First-principles data

formula	space group	case	method	remark	result	experiment
PbSiGe₂	P3m1, no. 156	neutral Si vacancy, 36-atom cell	DFT (PBE)	-	density of states within about 0.4 eV of the Fermi level 0.220 states/eV per atom	-
BaPtSb	P-6m2	(11-20) surface, 6.8 Å film	DFT (PBE)	-	density of states within about 0.2 eV of the Fermi level 0.939 states/eV per atom	-
Ge₂BiSb₃Te₈	Pm, no. 6	nanosheet, 1 layer	HSE06@PBE	-	calculated smallest direct gap 0.896 eV	-
wurtzite indium mononitride	P6₃mc, no. 186	-	PET-OMAD-S (machine-learned potential)	-	volume 15.5 Å³ per atom	volume = 15.39 Å³/atom (diffraction)
GaAl5AsP5	Pmm2	-	DFT (PBE)	-	mean electronic relative permittivity 8.766; long-wavelength refractive index (mean over directions) 2.961	-
L11 NiCu	R-3m	(10-10) surface, 4.3 Å film	DFT (PBEsol)	-	work function 4.94 eV	-
Ge3Si7	Cm	-	rVV10	doubtful: it includes the strain energy of another functional's geometry	energy of formation 0.03 eV per atom	-
insoluble anhydrite (anhydrous calcium sulfate)	-	(100) facet, 3.5 Å film	DFT-LDA	-	surface energy 0.51 J/m²	-
MgCd₃Zn₂O₆	P3m1, no. 156	-	rev-vdW-DF2	-	calculated gap between filled and empty levels 0.043 eV	-
alpha-dilithium oxide	-	-	RPBE	-	energy of formation -1.77 eV per atom	formation enthalpy = -598.73 kJ/mol (antifluorite, 298 K)
rhodium(III) fluoride	R3̄c, no. 167	neutral Rh vacancy, 32-atom cell	DFT (PBEsol)	-	net spin moment of the cell 3 μB; largest spin moment on one atom 0.452 μB	-
In₃GaSe₃S	P3m1, no. 156	Ge replacing In (site 1 of 3), under +3% of biaxial strain in the (0001) plane (on the ordered crystal's own axes), 1 in 12	PBE+D3(BJ)	-	lattice constant a 4.036 Å; lattice constant c 16.07 Å; mean distance from the doped site to its 4 nearest neighbours 2.622 Å; change in volume per atom -0.144 %	-
3R-MoSSe	R3m, no. 160	-	PET-OMAD-S (machine-learned potential)	doubtful: it includes the strain energy of another functional's geometry	energy of formation -0.84 eV per atom	-
Ru₂HgSi (110)	P4/mmm, no. 123	8.3 Å film	DFT (PBEsol)	-	mean distance to the nearest neighbour 2.531 Å; distance between the film's outermost nuclei 6.763 Å; shortest distance between two atoms 2.405 Å	-
lanthanum monoselenide	-	(001) surface slab, about 9 Å thick	DFT (PBE)	-	lattice constant a 4.316 Å; mean distance to the nearest neighbour 2.967 Å; height between the outermost atoms 6.432 Å	-
ordered W₀.₅Mo₀.₅N (101̄0)	P3̄m1, no. 164	7.3 Å film	DFT-LDA	-	work function 4.72 eV	-
Ag₂Al₅	R3̄m, no. 166	Cd replacing Al (site 1 of 3), 5% Cd	DFT (PBE)	doubtful	density of states within about 0.4 eV of the Fermi level 0.325 states/eV per atom	-
In₃GaAl₂N₆	P1, no. 1	neutral N self-interstitial, 24-atom cell	DFT (PBEsol)	doubtful: it relaxed to a cell whose proportions differ from the given one's by over 8%	net spin moment of the cell 1 μB; largest spin moment on one atom 0.351 μB	-
AlInS₃	R3c, no. 161	-	DFT (PBEsol)	-	mean electronic relative permittivity 8.352; long-wavelength refractive index (mean over directions) 2.890	-
ordered Hf₀.₅Ti₀.₅O₂	P2₁/m, no. 11	neutral H interstitial, 24-atom cell	DFT (PBE)	-	net spin moment of the cell 1 μB; largest spin moment on one atom 0.311 μB	-
ordered Cs₀.₂₅K₀.₅Na₀.₂₅	P4/mmm, no. 123	-	MACE-MPA-0 (machine-learned potential)	-	bulk modulus 4 GPa	-
ordered Sb₂Se₁.₅Te₁.₅ (010)	C2/m, no. 12	4.1 Å film	DFT (PBE)	-	surface energy 0.11 J/m²	-
CaMgHf₂P₄	P4/mmm, no. 123	neutral Ca-on-Mg antisite defect, 64-atom cell, from the pure elements	PET-OMAD-S (machine-learned potential)	-	defect formation energy -1.15 eV	-
ordered CsCl₀.₅Br₀.₅	R3̄m, no. 166	Se replacing Br, 1 in 7	DFT (PBE)	-	net spin moment of the cell 1 μB	-
MgZn3Te4	I-42m	-	DFT (PBE)	doubtful: it includes the strain energy of another functional's geometry	energy of formation -0.54 eV per atom	-
yttrium monoaluminate (112̄0)	R3̄c, no. 167	5.3 Å film	HSE06@PBE	-	electron affinity 2.00 eV	-
In₂GaN₃	C2/m, no. 12	neutral Ga vacancy, under +2.25% of biaxial strain in the (10-10) plane ({211} on the underlying cubic axes), 24-atom cell	DFT (PBEsol)	doubtful: the moment doesn't fit the electron count, so bands are partly filled on this k-mesh	net spin moment of the cell 1.686 μB; largest spin moment on one atom 0.178 μB	-
zinc blende gallium monophosphide	F4̄3m, no. 216	-	DFT (PBE)	-	volume 20.9 Å³ per atom	volume = 20.24 Å³/atom (diffraction)
Li2MgZrO4	I-4m2	(100) surface, 6.3 Å film	DFT (PBEsol)	-	surface energy 1.02 J/m²	-
Pb2HfTiO6	P4mm	Al substituting for Pb, 1 in 8	r2SCAN+rVV10	doubtful: the moment doesn't fit the electron count, so bands are partly filled on this k-mesh	net spin moment of the cell 0.704 μB; largest spin moment on one atom 0.134 μB	-
Hf2ZrSn3N8	P1	neutral Zr-on-Sn antisite (site 2 of 3), 28-atom cell, from the pure elements	RPBE	doubtful: it includes the strain energy of another functional's geometry	defect formation energy -4.46 eV	-
Heusler ZrCu₂Al (110)	Fm3̄m, no. 225	6.6 Å film	DFT (PBEsol)	-	surface energy 1.93 J/m²	-